DFT results

Crystal	Space group	Case	Method	Remark	Result	observed
cadmium mercury zinc sulfide (CdHgZn2S4)	R3m	-4.5% axial strain in the [11-20] direction	Stillinger-Weber (force field)	-	lowest optical phonon at the zone centre (negative if imaginary) 45.96 cm⁻¹	-
Zn3S2Te	P63mc	-	Stillinger-Weber (force field)	-	elastic constant C44 27.20 GPa; Poisson's ratio (Hill average) 0.344; longitudinal speed of sound in a polycrystal 5.745 km/s; transverse speed of sound in a polycrystal 2.805 km/s; elastic Debye temperature 330.4 K	-
osmium aluminum chloride (OsAlCl6)	R-3m	-	AM05	not the ground state	net moment 0.00 μB/atom	-
intermetallic ScPt2Zn	I4/mmm	-	HSE	without LO-TO splitting	top optical phonon 273 cm-1	-
intermetallic NiPt5Cu4Ga2	C2/m	P = 12 GPa	MACE-MPA-0 (machine-learned potential)	-	lowest optical phonon at the zone centre (negative if imaginary) 40.21 cm⁻¹	-
LiLaTe2	P-3m1	-	HSE	-	calculated smallest direct gap 2.164 eV	-
MgCdZnSe3	Imm2	-	GGA-PBEsol	doubtful	mean electronic relative permittivity 6.481; long-wavelength refractive index (mean over directions) 2.546	-
scandium zinc antimonide (Sc2ZnSb)	Amm2	-	GGA-PBEsol	-	phonon-limited resistivity at 300 K 37.5 μΩ cm	-
barium calcium phosphide (BaCa2P2)	P-3m1	-1.5% axial strain in the [11-20] direction	r²SCAN	without LO-TO splitting	top optical phonon 252 cm-1	-
cesium cadmium antimonide (CsCdSb)	P4/nmm	-	PET-MAD-S 1.6 (machine-learned potential)	-	lowest optical phonon at the zone centre (negative if imaginary) 45.26 cm⁻¹	-
intermetallic LaZn2Al2	I4/mmm	-	HSE	-	calculated band gap 0.00 eV	-
Co3CuAl2	P4mm	-	MACE-MPA-0 (machine-learned potential)	-	lowest optical phonon at the zone centre (negative if imaginary) 120.0 cm⁻¹	-
intermetallic Nb3In	Cmmm	-	GGA-PBEsol	doubtful	mean Fermi velocity 4.320 10⁵ m/s	-
scandium aluminum silicide (ScAl2Si)	I4/mmm	-	GGA-PBEsol	-	density 3.213 g/cm³; mean distance to the nearest neighbour 2.706 Å; lattice constant a 3.827 Å; lattice constant c 8.964 Å; mean distance from the Sc site to its 12 nearest neighbours 2.866 Å	-
SiS2	I4/mcm	-	GGA-PBEsol	-	volume 17.0 Å³/atom	SiS2 (I-42d): volume 21.34 Å³/atom (diffraction)
Ba2Rh	Fm-3m	-	r²SCAN	without LO-TO splitting	top optical phonon 84 cm-1	-
K2Li2TiSe4	C222	+0.75% shear strain between [100] and [001]	GGA-PBEsol	-	energy relative to the unstrained cell 0.054 meV/atom; shear stress 0.089 GPa	-
Ga5P3Sb2	R3m	-0.8% axial strain in the [11-20] direction	HSE	-	calculated smallest direct gap 0.380 eV; energy relative to the unstrained cell 0.721 meV/atom; uniaxial stress, positive in tension -1.181 GPa	-
HgCN2	R-3m	-	PBEsol0	-	calculated band gap 2.47 eV	-
Cu2GeO2	C2/c	-	PET-MAD-S 1.6 (machine-learned potential)	without LO-TO splitting	top optical phonon 596 cm-1	-
Cu3SbS4	P-43m	-	PET-OMAD-S (machine-learned potential)	without LO-TO splitting	top optical phonon 299 cm-1	Cu3SbS4 (I-42m): highest zone-centre phonon 344 cm⁻¹ (film, Raman)
Ga4Al3As3Sb4	R3m	same cell size and shape as Ga4Al3P3Sb4	r²SCAN	-	lowest optical phonon at the zone centre (negative if imaginary) 30.76 cm⁻¹	-
Ba2ZrTiN4	I-4	-	PET-OMAD-S (machine-learned potential)	-	bulk modulus 84 GPa	-
rock salt InAs	Fm-3m	biaxially strained by +1% in the (001) plane	HISS	-	calculated band gap 0.00 eV	unstrained InAs (zincblende, F-43m): band gap 0.36 eV (300 K, direct)